Computed values

Crystal, Symmetry, System, experiment, Functional, Remark, Result
Ca5CrSe6, C2/m, -, -, HSE06, -, atomic volume 25.1 Å^3/atom
MnV, Pm-3m, -, volume = 12.19 Å³/atom (diffraction), PBEsol, -, atomic volume 11.4 Å^3/atom
monoclinic C₅H₅NO₃S, P2₁/c, 6 GPa, -, r2SCAN+rVV10, -, CBM effective mass 1.58 m₀
FeCo2Pb, Fm-3m, -, -, HSE06, without LO-TO splitting, highest Γ-point phonon frequency 189 cm⁻¹
tetragonal Co₂YBaO₅, P4/mmm, non-spin-polarized, -, MGGAC, -, electronic DOS in a window of about ±0.2 eV centered on the Fermi energy 0.227 states/eV per atom
orthorhombic ordered Hf₀.₅Zr₀.₅O₂, Pmmn, -, -, LAK, doubtful: it includes the strain energy of another functional's geometry, ΔH_f -3.85 eV atom⁻¹
tetragonal Ga₃ZnCa, I4̄m2, -, -, HSE06, -, incompressibility 59 GPa
tetragonal Ni₂Mo₃Ru₃, P4mm, keeping the W₃Mo₃Ni₂ lattice, -, MACE-MPA-0 (machine-learned potential), -, C44 95.43 GPa; ν_H 0.309; longitudinal acoustic velocity (polycrystalline average) 5.514 km s⁻¹; transverse wave speed c_T in a polycrystalline solid 2.897 km s⁻¹; Debye temperature from elastic wave velocities 395.0 K